DFT (r2SCAN) run on magnesium nitride Mg4N (Pm-3m) (remark: doubtful: it includes the strain energy of another functional's geometry) finished: formation energy per atom = -0.3 eV/atom
GFN1-xTB (tight binding) run on SnSi4Ge5 (Cm) finished: calculated direct band gap = 0.694 eV
GFN1-xTB (tight binding) run on PbSi5N8 (R-3m) finished: V/N = 10 A^3/atom
MACE-MPA-0 (machine-learned potential) run on cobalt zinc telluride CoZnTe2 (P3m1) finished: elastic tensor component C44 = 14.51 GPa, ν_VRH = 0.335, polycrystalline longitudinal sound velocity = 3.155 km/s, transverse wave speed cT in a polycrystalline solid = 1.572 km/s, elastic-constant Debye temperature TD = 175.5 K
DFT (PBE) run on PtSr2SeO6 (C2/m) finished: calculated direct band gap = 2.291 eV
MS2 run on copper nickel oxide Cu2NiO3 (P42/mmc) finished: electronic density of states near the Fermi level (within about 0.4 eV) = 0.618 states/eV per atom
GFN1-xTB (tight binding) run on zirconium disulphide (P21/c), ε_[001] = -0.75%, uniaxial finished: calculated energy gap = 0.8 eV; vs experiment: unstrained ZrS2 (P-3m1): band gap = 1.82 eV
LDA (VWN) run on GST-124, atomically thin sheet finished: calculated direct band gap = 0.538 eV
DFT (PBEsol) run on Ta-Ag-Al compound Ta6AgAl (Pm-3), (001) biaxial strain, ε = +0.75% finished: electronic density of states near the Fermi level (within about 0.2 eV) = 1.372 states/eV per atom
DFT-LDA run on tantalum(III) nitride (P-6m2), in the WN lattice finished: electronic density of states near the Fermi level (within about 0.2 eV) = 0.033 states/eV per atom
DFT (PBE) run on α-disodium disulfide (P-62m), at 2 gigapascals finished: volume change = -6.216 %
HSE06@PBE run on H2CdO2, sheet, -2% biaxial strain in its plane finished: ionisation energy = 5.6 eV
revPBE run on chalcopyrite zinc tin diarsenide (I-42d), at 3 gigapascals finished: calculated energy gap = 0.0 eV; vs experiment: ZnSnAs2 (I-42d) at ambient pressure: band gap = 0.7 eV (polycrystal, thermal gap from Arrhenius slope of high-temperature conductivity)
PET-OMat-S+D3(BJ) (machine-learned potential) run on TeSe (P3221), (0001) biaxial strain, ε = +0.8% finished: strain energy = 0.317 meV per atom, mean in-plane stress σ∥ (positive = tensile) = 0.244 GPa
DFT (PBEsol) run on gallium aluminum phosphide Ga3Al2P5 (R3m) finished: V/N = 20 A^3/atom
DFT (PBE) run on silver indium tin antimonide Ag3In3SnSb (Pm) finished: formation energy per atom = 0.0 eV/atom
PET-OMat-S (machine-learned potential) run on lithium lanthanum vanadium oxide LiLaV2O7 (I-4m2), ε_[110] = +3%, uniaxial finished: V/N = 12 A^3/atom
MACE-MPA-0 (machine-learned potential) run on B2NAs (R3m) finished: formation energy per atom = 0.1 eV/atom
GW (G0W0@PBEsol) run on indium gallium sulfide In3GaS6 (R3), ε_[11-20] = +1.5%, uniaxial (remark: doubtful: the step to a band edge, which was taken from another method's bands, may not hold here) finished: calculated energy gap = 0.6 eV
DFT (PBE) run on Al3BN4 (Cmc21) finished: static dielectric constant κ = 10
DFT (PBE) run on gallium aluminum phosphide Ga5AlP6 (Cm) (remark: doubtful) finished: effective mass of electrons = 0.16 mₑ
PET-OMAD-S (machine-learned potential) run on TaVSiGe (Pmmm) finished: lowest optical phonon frequency at Γ (imaginary shown as negative) = -107.5 1/cm
MACE-MPA-0 (machine-learned potential) run on NaAu2 (Fd-3m) finished: B0 = 58 GPa
DFT (PBE) run on AlB2P2Sb (P3m1) finished: elastic tensor component C13 = 42.13 GPa, elastic tensor component C33 = 248.5 GPa, elastic tensor component C44 = 65.33 GPa, ν_VRH = 0.207, HV (empirical estimate) = 11.13 GPa, polycrystalline longitudinal sound velocity = 7.264 km/s